DFT results

Formula & Symmetry & Case & Method & Remark & Result & measured \\
\hline
Li4Pb2S5O & Cm & - & DFT-r2SCAN & - & electron effective mass 0.30 m_0 & - \\
C$_{7}$H$_{7}$ClN$_{2}$S & P$\bar{1}$ & under 2 GPa & r²SCAN+D4 & doubtful & electron effective mass 2.82 m_0 & - \\
Ge$_{2}$Bi$_{2}$Te$_{5}$ & Cm & (100) in-plane biaxial strain of +0.8% & GLLB-SC & - & computed electronic band gap 0.62 eV & - \\
PtMoO4 & Pnc2 & - & DFT-PBEsol & - & energy relative to the P2/c ordering 39.33 meV/atom & - \\
Zr2TiGe & Cmcm & - & DFT-PBEsol & - & DOS near E$_{F}$ (about ±0.2 eV) 0.842 states/eV per atom & - \\
tetragonal Nb$_{4}$N$_{3}$ & - & - & CHGNet 0.3.0 (machine-learned potential) & - & mean atomic volume 12.2 Å3/atom & - \\
tetragonal CaTiO$_{3}$ & - & (001) biaxial strain, ε$_{∥}$ = -4.5%, ε$_{⊥}$ = 0 & DFT-PBEsol & - & computed minimum direct band gap 2.395 eV & unstrained CaTiO3 (orthorhombic perovskite, Pnma): smallest direct gap = 3.5 eV (Gamma-Gamma, approximate) \\
CdZn$_{4}$Se$_{5}$ & I4/mmm & - & DFT-HSE06 & - & computed electronic band gap 0.00 eV & Cd0.2Zn0.8Se (alloy, zincblende, F-43m): band gap = 2.37 eV (film, 300 K, spectroscopic ellipsometry) \\
Na$_{2}$BeGeP$_{2}$ & P3m1 & - & MN12-SX & - & computed electronic band gap 1.97 eV & - \\
Mg2GaAl3O8 & R3m & -1.2% biaxial strain in the (10-10) plane & SevenNet-l3i5 (machine-learned potential) & - & mean atomic volume 9.8 Å3/atom & - \\
Mn2GeSe4 & I-42m & - & PBEsol+SOC & - & max. atomic spin moment m$_{s}$ 3.875 μ_B; maximum on-site orbital magnetic moment (absolute value) 0.016 μ_B & - \\
Ta$_{4}$Nb$_{7}$ & P$\bar{1}$ & under 12 GPa & DFT-r2SCAN & - & lattice constant a 2.814 Å; b-axis length 7.050 Å; unit-cell edge length c 9.580 Å; density 12.19 g/cm3; average nearest-neighbour interatomic distance 2.784 Å; smallest first-neighbour distance of tantalum 2.786 Å & - \\
Pd$_{2}$AuSn & P4/mmm & - & DFT-PBEsol & - & formation energy per atom -0.39 eV atom⁻¹ & - \\
Ag$_{2}$ZnSiSe$_{2}$Te$_{2}$ & C2 & - & DFT-PBEsol & - & lowest zone-center optical phonon frequency (negative if imaginary) 35.92 cm⁻¹ & - \\
IrRh$_{3}$Pt$_{12}$ & Imm2 & - & DFT-r2SCAN & - & mean atomic volume 16.2 Å3/atom & - \\
BaSrPt$_{2}$Al$_{3}$ & Cm & - & HSEsol & - & DOS near E$_{F}$ (about ±0.2 eV) 0.369 states/eV per atom & - \\
Ir$_{3}$Ni$_{2}$Cu & P3m1 & - & LDA (VWN) & - & computed electronic band gap 0.00 eV & - \\
CO2 & Pbcn & - & r²SCAN+rVV10 & doubtful & mean atomic volume 13.8 Å3/atom & CO2 (Pa-3): volume = 14.82 Å³/atom (150 K, diffraction) \\
ZrPt3Se6Te2 & P3m1 & - & r²SCAN+D3(BJ) & - & density 8.406 g/cm3; average nearest-neighbour interatomic distance 2.599 Å; lattice constant a 3.819 Å; unit-cell edge length c 21.98 Å; average Zr-site bond length (6 nearest neighbors) 2.702 Å & - \\
Fe$_{3}$Ir & P4/mmm & - & DFT-PBEsol & - & net spin moment 2.19 Bohr magnetons per atom & - \\
C$_{4}$H$_{10}$F$_{4}$SiS$_{2}$ & P2$_{1}$/c & at the lattice parameters of C$_{4}$H$_{10}$F$_{4}$GeS$_{2}$ & HSE06+D3 & - & average nearest-neighbour interatomic distance 1.287 Å; average Si-site bond length (4 nearest neighbors) 1.646 Å & - \\
Rb$_{2}$TlAs & Amm2 & - & DFT-r2SCAN & - & polycrystalline transverse sound velocity 1.232 km s⁻¹; Debye temperature from elastic constants 119.8 K & - \\
Ba$_{3}$GeO & Pnma & under +3.6% shear between [001] and [100] & DFT-HSE06 & - & computed minimum direct band gap 0.640 eV & Ba3GeO (Pnma): optical gap = 0.58 eV (at an unstated temperature, by diffuse reflectance, on a polycrystal) \\
Ge$_{4}$P$_{5}$N$_{3}$ & R3 & at the lattice parameters of Sn$_{4}$P$_{5}$N$_{3}$ & DFT (LDA) & - & computed electronic band gap 0.00 eV & - \\
Co$_{7}$Ni$_{5}$ & Pmm2 & - & SevenNet-l3i5 (machine-learned potential) & - & mean atomic volume 10.7 Å3/atom & - \\
K$_{2}$PtBr$_{6}$ & P4/mnc & - & DFT-PBEsol & without LO-TO splitting & highest phonon wavenumber at q = 0 (without LO–TO splitting) 235 cm⁻¹ & K2PtBr6 (cubic, Fm-3m): highest zone-centre phonon = 251 cm⁻¹ (powder, infrared and INS) \\
Ca$_{2}$NiO$_{3}$F & P4/nmm & - & r²SCAN+rVV10 & - & formation energy per atom -2.69 eV atom⁻¹ & - \\
AgAlO2 & P63/mmc & +6.75% shear strain between [0001] and [11-20] & AM05 & - & electron effective mass 0.48 m_0 & - \\
Hf2W2N3 & Imm2 & -2% biaxial strain in the (010) plane & DFT-r2SCAN & - & lattice constant a 4.287 Å; b-axis length 4.446 Å; unit-cell edge length c 8.508 Å; density 15.70 g/cm3; average nearest-neighbour interatomic distance 2.130 Å; smallest first-neighbour distance of tungsten 2.107 Å & - \\
Cs$_{2}$H$_{2}$SSe & P$\bar{1}$ & 0% unlike-species pairs, P$\bar{1}$ ordering & DFT-PBEsol & doubtful: the cells may differ in a second way, such as a distortion that only some of them made, so their differences needn't come from the stated change & energy relative to the P1 ordering -0.599 meV/atom & - \\
TiNbNi$_{2}$Zn$_{2}$ & P$\bar{3}$m1 & (0001) in-plane biaxial strain of +1.5% & AM05 & - & DOS near E$_{F}$ (about ±0.2 eV) 0.505 states/eV per atom & - \\
WMo & Fd$\bar{3}$m & - & DFT (LDA) & - & Poisson's ratio (Voigt–Reuss–Hill average) 0.305; longitudinal acoustic velocity (polycrystalline average) 5.793 km s⁻¹; polycrystalline transverse sound velocity 3.067 km s⁻¹; Debye temperature from elastic constants 411.4 K & - \\